Lu9W4Mn (space group P63/mmc) | DFT-PBE | V/N: 23.3 Å^3/atom
Bi4PbTe7 (space group P-3m1) | GFN1-xTB (tight binding) | V/N: 30.3 Å^3/atom
AlGa2Sc3N6 (space group Cm), under 16 GPa | DFT (r2SCAN) | V/N: 11.3 Å^3/atom
petedunnite (ZnCaSi2O6) | rigid-ion Morse (force field) | V/N: 11.1 Å^3/atom; vs measured: volume = 11.18 Å³/atom (diffraction)
WNbS2Se2 (space group P-6m2), under 0.5 GPa | PBE+D3(BJ) | V/N: 19.0 Å^3/atom
MnCuK2F6 (space group Fm-3m) | DFT-PBEsol | V/N: 13.5 Å^3/atom
Ni2PdPtFe4 (space group Pmm2), biaxially strained by -4.5% in the (100) plane | DFT-PBEsol | V/N: 11.7 Å^3/atom
Ga5AlP5As (space group Cm), at 1.5 GPa | DFT (LDA) | V/N: 19.9 Å^3/atom
SnGeSi2O8 (space group P3), under 4 GPa | MACE-MPA-0+D3(BJ) (machine-learned potential) | V/N: 16.7 Å^3/atom
wurtzite GaAs (space group P63mc) | DFT-PBEsol | V/N: 23.0 Å^3/atom; vs measured: GaAs (F-43m): volume = 22.59 Å³/atom (diffraction)
In3N2As (space group Imm2), +1% biaxial strain in the (001) plane | SevenNet-l3i5 (machine-learned potential) | V/N: 19.8 Å^3/atom
Ga8CuY2 (space group P4/mmm), +1% axial strain in the [100] direction | DFT (r2SCAN) | V/N: 18.4 Å^3/atom
WMoN2 (space group P-3m1), +0.5% uniaxial strain along [0001] | PET-OMat-S (machine-learned potential) | V/N: 10.2 Å^3/atom
MgPb2S2Se (space group P-3m1), biaxially strained by +1% in the (0001) plane | SevenNet-l3i5 (machine-learned potential) | V/N: 25.1 Å^3/atom
NaZnSb (space group P4/nmm) | DFT (r2SCAN) | V/N: 24.2 Å^3/atom; vs measured: volume = 24.61 Å³/atom (diffraction)
Sn2Pd2Eu (space group P4/nmm), biaxially strained by +0.75% in the (100) plane | PET-OMat-S (machine-learned potential) | V/N: 23.5 Å^3/atom